Tutton salt Rb2Zn(SeO4)2·6H2O: theory against experiment

### Volume
| source | value | notes |
|---|---|---|
| r2SCAN | 11.59 Å³/atom | calculated |
| measured | 11.69 Å³/atom | 293 K, diffraction |